Computed values

| formula | symmetry | functional | volume at 300 K with vibrations by r2SCAN+U [Å³ per atom] | experiment |
|---|---|---|---|---|
| manganese orthosilicate | #62 | r2SCAN+U, at 300 K with vibrations | 11.77 | volume 11.61 Å³/atom (diffraction) |
| nickel orthosilicate | #227 | r2SCAN+U, at 300 K with vibrations | 9.44 | volume 9.30 Å³/atom (293 K, diffraction) |